DFT results

HfNb2N3 [P-3m1], at 5 GPa by optB88-vdW => density of states within about 0.2 eV of the Fermi energy 0.427 states/eV per atom
BiScSe<sub>2</sub>Te [R3m] by PBE+D3(BJ) (remark: without LO-TO splitting) => highest Γ-point phonon frequency 246 cm-1
WZ gallium arsenide, -1.5% biaxial strain in the (0001) plane by GGA-PBE => lowest zone-center optical phonon frequency (negative if imaginary) 57.57 cm-1
cinnabar-type mercury selenide [P3<sub>2</sub>21] by r2SCAN+rVV10 => bulk modulus B 26 GPa; vs measured: HgSe (F-43m): bulk modulus 48.3 GPa
Sn<sub>3</sub>ZrS<sub>4</sub>Se<sub>4</sub> [P3m1], -1.2% biaxial strain in the (0001) plane by PBE+D3(BJ) => a 3.679 Å, lattice constant c 23.95 Å, ρ 5.274 g cm⁻³, average nearest-neighbour interatomic distance 2.623 Å, shortest S–neighbor distance in the first coordination shell 2.583 Å, longest S bond length in the first coordination shell 2.589 Å
WTeSe, atomically thin sheet, +0.75% biaxial strain in its plane by GGA-PBE => EA 3.6 eV
MnP-type iron monophosphide by rSCAN => density of states within about 0.4 eV of the Fermi energy 0.169 states/eV per atom, maximum site-projected spin moment 1.073 μ_B; vs measured: ordered moment 0.37 μB (MnP-type orthorhombic, helimagnetic, for Fe, neutron diffraction)
Al<sub>2</sub>GaN<sub>3</sub> [C222], +2% biaxial strain in the (100) plane by GGA-PBEsol => hole conductivity effective mass (directional harmonic mean) 0.571 mₑ, energy difference ΔE with respect to the unstrained lattice 6.658 meV per atom, average in-plane stress (σ<sub>xx</sub> + σ<sub>yy</sub>)/2 (tensile > 0) 4.902 GPa
Co<sub>2</sub>Hf [Fd-3m] by revTPSS => density of states within about 0.2 eV of the Fermi energy 1.335 states/eV per atom
PtIrSi<sub>2</sub> [Pmn2<sub>1</sub>], -2.25% uniaxial strain along [010] by r2SCAN meta-GGA => density of states within about 0.2 eV of the Fermi energy 0.121 states/eV per atom
Bi<sub>2</sub>SeTe<sub>2</sub>, atomically thin sheet by PBE+D3(BJ) (remark: doubtful) => EA 4.7 eV
Pt<sub>3</sub>Ti<sub>3</sub>GeSi<sub>2</sub> [P-62m] by PET-OMat-S (machine-learned potential) => E<sub>form</sub> -0.9 eV atom⁻¹
tungsten diarsenide [C2/m] by GGA-PBE => volume 17 Å3/atom
Mg3CdTe4 [P-43m] by DFT-LDA => ν<sub>H</sub> 0.358, aggregate compressional wave velocity V<sub>P</sub> 3.656 km s⁻¹, aggregate shear-wave velocity V<sub>S</sub> 1.721 km s⁻¹, θ<sub>D</sub> from the mean sound velocity 179.9 K
4H-SiC [P63mc] by SevenNet-0 (machine-learned potential) => bulk modulus B 207 GPa; vs measured: bulk modulus 220 GPa (4H, 300 K, adiabatic, from measured elastic constants)
Ta5Mo3 [R32] by GGA-PBEsol => ρ 14.49 g cm⁻³, average nearest-neighbour interatomic distance 2.639 Å, a 7.317 Å, lattice constant c 8.844 Å, mean radius of the first coordination shell around the tantalum site 2.953 Å